Simulation summary

We ran r²SCAN on tetragonal Al$_{4}$RhLu$_{2}$Si$_{2}$ in No. 139 and found that its energy of formation is -0.73 eV/atom.

When In5P3S3 in Pmm2 is calculated with r²SCAN+rVV10, the energy of formation is -0.50 eV/atom.

When tetragonal ordered Mg$_{0.5}$Zn$_{0.5}$O in No. 141 is calculated with r²SCAN, the energy of formation is -2.26 eV/atom.

When Ti3Pd4Zn4 in Immm is calculated with r²SCAN, the energy of formation is -0.50 eV/atom.

When tetragonal AlFe$_{4}$Si$_{3}$ in No. 123 is calculated with GGA-PBEsol, the energy of formation is -0.60 eV/atom.

When tetragonal ordered Ba$_{0.25}$Sr$_{0.75}$ZrO$_{3}$ in No. 123 is calculated with r²SCAN, the energy of formation is -3.56 eV/atom.

We ran r²SCANh on Ca7ZnTi8Te8O48 in P312 and found that its energy of formation is -2.38 eV/atom.

When trigonal Zr$_{3}$NaTe$_{6}$ in No. 164 is calculated with optB86b-vdW, the energy of formation is -0.92 eV/atom.

When orthorhombic GaPd$_{2}$Sm in No. 62 is calculated with r²SCAN, the energy of formation is -0.92 eV/atom.

We ran HSE on tetragonal MgCuCsS$_{2}$ in No. 119 and found that its energy of formation is -1.18 eV/atom.

We ran HSE on triclinic HfBa$_{8}$Ge$_{7}$O$_{24}$ in No. 1 (non-spin-polarized) and found that its energy of formation is -2.46 eV/atom.

We ran r²SCAN on tetragonal TiScO in No. 129 and found that its energy of formation is -2.11 eV/atom.

When monoclinic ordered Hg$_{0.0625}$Zn$_{0.9375}$AlON in No. 8 is calculated with r²SCANh, the energy of formation is -1.68 eV/atom.

When rhombohedral Dy$_{5}$S$_{4}$ in No. 166 is calculated with r²SCAN, the energy of formation is -2.01 eV/atom.

We ran r²SCAN on orthorhombic ZnSr$_{2}$Si in No. 38 and found that its energy of formation is -0.38 eV/atom.

We ran r²SCANh on cubic Bi$_{2}$Au in No. 205 and found that its energy of formation is 0.01 eV/atom.

When monoclinic TlBSe$_{3}$ in No. 9 is calculated with r²SCAN+rVV10, the energy of formation is -0.29 eV/atom.

We ran r²SCAN on Mo4Al in I4/m and found that its energy of formation is -0.12 eV/atom.

When alpha-AlNaO$_{2}$ is calculated with r²SCAN+rVV10, the energy of formation is -2.84 eV/atom. Experimentally, AlNaO2 (Pna21) has a formation enthalpy of -1133 kJ/mol, or -2.936 eV/atom (298 K).

We ran r²SCAN on orthorhombic SrPbO3 in Pnma and found that its energy of formation is -1.93 eV/atom. When SrPbO3 (Pnma) is measured, the formation enthalpy is -949.4 kJ/mol, or -1.968 eV/atom (powder, 298.15 K, isoperibol solution calorimetry in 6M HCl).

When monoclinic ordered ZnSiAs$_{0.5}$P$_{1.5}$ in No. 5 is calculated with r²SCAN+rVV10, the energy of formation is -0.36 eV/atom.

When monoclinic Ga$_{2}$Ca$_{2}$GeO$_{7}$ in No. 4 is calculated with r²SCAN+rVV10, the energy of formation is -2.54 eV/atom.

We ran r²SCAN on rhombohedral Fe$_{9}$ZrHf$_{2}$ in No. 166 and found that its energy of formation is -0.17 eV/atom.

We ran r²SCAN+rVV10 on tetragonal GaZn$_{3}$Y in No. 107 and found that its energy of formation is -0.47 eV/atom.